Simulation summary

DFT (PBE) run on AgBiOTe (space group P4/nmm), (100) surface, 6.1 Å film (remark: doubtful) finished: vacuum work function = 3.7 eV
r2SCAN meta-GGA run on TiSTe, two-dimensional crystal, +1% in-plane biaxial strain (remark: doubtful) finished: vacuum work function = 5.0 eV
DFT (PBEsol) run on tetragonal Pt-Cu-Al compound PtCuAl4 (space group I422), (100) slab, 12.2 Å thin film finished: vacuum work function = 4.3 eV
r2SCAN meta-GGA run on titanium platinum silicide (TiPtSi2), (010) surface slab, thickness ≈ 9 Å, indices referred to the ordered cell finished: vacuum work function = 4.8 eV
PBE+D2 run on 4H-Ag, (0001) slab, 16.3 Å thin film finished: vacuum work function = 4.5 eV; vs experiment: Ag (phase not stated): work function 4.26 eV (relatively uncertain, photoemission)
PBE+D3(BJ) run on CuClBr (space group Cm), sheet, 2 layers (remark: doubtful) finished: vacuum work function = 6.5 eV
DFT (PBE) run on titanium selenide (TiSe2), point defect Hf_Ti in a sheet, 8.33% Hf substitution finished: vacuum work function = 5.3 eV
DFT-LDA run on skutterudite RhSb3, (110) slab, 9.8 Å thin film finished: vacuum work function = 4.8 eV
DFT (PBEsol) run on tetragonal cesium iron arsenide (CsFe2As2) (space group I4/mmm), (101) slab, 7.2 Å thin film finished: vacuum work function = 3.6 eV; vs experiment: CsFe2As2 (122-type iron arsenide, I4/mmm): work function 1.3 eV ((001) face, photoemission spectroscopy)
DFT (PBE) run on 4H-Ge (space group P63/mmc), (0001) slab, H-passivated thin film, t = 20.0 Å finished: vacuum work function = 4.3 eV
DFT (PBE) run on TiSn2Se6 (space group C2/m), sheet, 1 layer finished: vacuum work function = 5.5 eV
DFT (PBE) run on orthorhombic Co-Pt-Ni compound CoPt2Ni (space group Pmmm), (110) slab, 8.6 Å thin film finished: vacuum work function = 5.3 eV
DFT (PBEsol) run on orthorhombic hafnium nickel silicide (Hf2Ni3Si4) (space group Cmce), (110) slab, 4.8 Å thin film finished: vacuum work function = 4.5 eV
DFT (PBEsol) run on hexagonal Mn-Ir compound Mn3Ir (space group P63/mmc), (10-10) slab, 13.3 Å thin film (remark: doubtful) finished: vacuum work function = 4.9 eV
DFT (PBE) run on ZrN (space group P63/mmc), (10-10) surface, 5.5 Å film finished: vacuum work function = 3.5 eV; vs experiment: ZrN (Fm-3m): work function 3.9 eV
DFT (PBEsol) run on Ta-Al compound TaAl3, (100) surface slab, ~8 Å thick, outermost Al replaced by In finished: vacuum work function = 4.2 eV
DFT (PBE) run on tantalum tungsten selenide (TaWSe4), two-dimensional crystal finished: vacuum work function = 5.3 eV
r2SCAN meta-GGA run on trigonal Ag-In compound Ag2In3 (space group P-3m1), (0001) slab, 11.7 Å thin film finished: vacuum work function = 4.3 eV
DFT-LDA run on TaNbN2 (space group P-6m2), (11-20) surface, 8.8 Å film finished: vacuum work function = 4.5 eV
DFT (PBE) run on orthorhombic cobalt nickel boride (CoNi3B2) (space group Fmm2), (110) slab, 7.3 Å thin film finished: vacuum work function = 4.8 eV
PBE+D3(BJ) run on C, B substituting for C in a sheet, 1 in 32 finished: vacuum work function = 5.0 eV
r2SCAN meta-GGA run on Y2BiO2 (space group I4/mmm), (100) surface, 9.7 Å film finished: vacuum work function = 2.9 eV
DFT (PBE) run on tetragonal potassium manganese phosphide (KMnP) (space group P4/nmm), (100) slab, 7.6 Å thin film (remark: not the ground state) finished: vacuum work function = 3.1 eV
r2SCAN meta-GGA run on monoclinic zirconium titanium selenide (ZrTiSe4) (space group P2/m), two-dimensional crystal, N = 3 layers (remark: doubtful) finished: vacuum work function = 5.4 eV